Calculations on a (001) film of Co1 Ni1 Pt1 (about 13 Å thick ({0001} on the underlying hexagonal axes), with Au for the outermost Pt) with PW91 yield a total magnetic moment per atom of 0.9 Bohr magnetons per atom.
Calculations on Ga substituting for Sn (GaSn) in S4 Sn1 Ti1 [#74] (1 in 6) with DFT-r2SCAN yield a ΔE$_{sub}$ of 0.4 eV.
Calculations on Cd5S3SeTe [R3m] with DFT-r2SCAN (remark: doubtful: the gap is so narrow that the bands may be inverted) yield a conduction-band effective mass of 0.11 m_0.
With DFT-PBEsol, we obtain for the (110) facet of Cu2 Nb1 Ti1 [#99] (4.4 Å film) a work function of 4.3 eV.
Calculations on IrCoNiAl3 [P4mm] with DFT-PBEsol yield a density of states within about 0.4 eV of the Fermi energy of 0.397 states/eV per atom, a spin polarisation near the Fermi level of 9.41 %, a Hill-averaged shear modulus G$_H$ of 102.6 GPa, a polycrystalline Young's modulus (Hill) of 263.0 GPa, a C$_{11}$ of 306.4 GPa and a C$_{12}$ of 139.9 GPa.
With PET-OMat-S (machine-learned potential), we obtain for Hf1 N4 Sn2 [#11] a highest Γ-point phonon frequency of the simulation cell of 772.7 cm-1.
With r²SCAN+rVV10, we obtain for Al1 Ga3 In2 Sb6 [#8] (remark: doubtful: the cells may differ in a second way, such as a distortion that only some of them made, so their differences needn't come from the stated change) a density of states within about 0.4 eV of the Fermi energy of 0.379 states/eV per atom.
In experiments on MgO (Fm-3m), the volume is 9.35 Å³/atom (300 K, diffraction). With DFT-r2SCAN, we obtain for magnesium monoxide (MgO) [#225] a volume of 9 A^3/atom.
With DFT-PBEsol, we obtain for the (010) facet of marcasite-type nickel diantimonide (6.3 Å film) a work function of 4.4 eV.
With WC, we obtain for As1 Nb2 P2 Ta1 [#8] a theoretical energy gap of 0.0 eV.
With DFT (LDA), we obtain for Ga1 In1 P1 Sb1 [#26] a formation energy from the elements of -0.2 eV/atom.
With PET-OMAD-S (machine-learned potential), we obtain for the (11-20) surface of In4NAs3 [R3m] (10.2 Å film) a γ$_{surf}$ of 0.3 J m-2.
Calculations on Co1 Fe3 Ni1 Pd1 [#38] with DFT (LDA) yield a total magnetic moment per atom of 1.7 Bohr magnetons per atom.
Calculations on the (001) surface of MoPt2 [Immm] (8.3 Å film) with r²SCAN+rVV10 yield a work function of 5.6 eV.
With DFT-PBE, we obtain for a neutral Si-on-Ge antisite (site 3 of 3) in Ge3SiO8 [P2] (24-atom cell, from the pure elements) (remark: doubtful: it includes the strain energy of another functional's geometry) a formation enthalpy of -3.1 eV.
Calculations on Nb substituting for Mo (NbMo) in a sheet of moly disulfide (MoS$_2$) (1 in 12) with DFT-PBE yield a theoretical maximum bandgap in the neighbourhood of the Fermi energy of 1.422 eV and a theoretical E$_{gap}$ (HOMO-LUMO) of 0.000 eV.
With DFT-r2SCAN, we obtain for the (001) facet of Co1 Ni2 Si6 [#71] (11.4 Å film) a density of states within about 0.2 eV of the Fermi energy of 0.203 states/eV per atom.
Calculations on the (001) facet of Ge1 O4 Sn1 [#88] (8.2 Å film) with rigid-ion Morse (force field) yield a γ$_{surf}$ of 1.0 J m-2.
Calculations on Hf1 Si2 Ti1 [#31] with DFT (LDA) (remark: doubtful: it includes the strain energy of another functional's geometry) yield a formation energy from the elements of -0.9 eV/atom.
With DFT-PBEsol, we obtain for Al1 Cu2 In1 O4 [#12] a unit-cell parameter a of 11.51 angstrom, a b lattice parameter of 3.048 angstrom, a c of 5.411 angstrom, a density ρ of 5.888 g/cm3, an average nearest-neighbor distance ⟨d$_{NN}$⟩ of 1.884 angstrom and a conventional unit cell angle β of 98.26 degrees.
With DFT-PBEsol, we obtain for the (100) facet of Au3 Pd2 [#12] (8.1 Å film) an average nearest-neighbor distance ⟨d$_{NN}$⟩ of 2.754 angstrom, a separation of the film's two opposite outermost atomic planes of 7.045 angstrom and a minimum interatomic distance of 2.731 angstrom.
Calculations on a neutral P vacancy (VP) in aluminum monophosphide (AlP) [#44] (under -1% of biaxial strain in the (110) plane, 32-atom cell, Al-rich) with MACE-MPA-0 (machine-learned potential) yield a formation enthalpy of 2.0 eV.
Calculations on the (010) facet of Ga1 In1 N2 [#8] (5.1 Å film) with DFT-PBE yield a γ$_{surf}$ of 1.4 J m-2.
Calculations on B8 Cr1 Mn1 [#12] with r²SCAN+rVV10 yield a theoretical energy gap of 0.0 eV.
With PET-OMAD-S (machine-learned potential), we obtain for C2 Hf3 N2 Ti1 [#160] a formation energy from the elements of -1.5 eV/atom.
Calculations on the (010) surface of HfZr2CN2 [Imm2] (4.6 Å film) with DFT-PBEsol yield a work function of 2.5 eV.
Calculations on Al1 N4 Sc1 Y2 [#160] with PET-OMAD-S (machine-learned potential) yield a B$_0$ of 185 GPa.
Calculations on Ga substituting for Sn (GaSn) in Ge2 Si1 Sn1 [#156] (1 in 9) with PET-OMat-S (machine-learned potential) yield a ΔE$_{sub}$ of -0.1 eV.
With DFT-PBE, we obtain for the (001) facet of Ge2 Si4 W3 [#12] (9.0 Å film) a work function of 4.1 eV.
With DFT (LDA), we obtain for the (001) surface of rock-salt LuBi [Fm-3m] (9.2 Å film) (remark: doubtful: it includes the strain energy of another functional's geometry) a γ$_{surf}$ of 0.7 J m-2.
When bulk InSe (rhombohedral, R3m) is measured, the smallest direct gap is 1.35 eV. With HSE06@PBE, we obtain for a sheet of monoclinic indium(II) selenide [#12] (1 layer) a theoretical minimum direct energy gap of 2.645 eV.
Calculations on Mo2 N5 W3 [#187] with DFT-PBEsol yield a unit-cell parameter a of 2.841 angstrom and a c of 14.31 angstrom.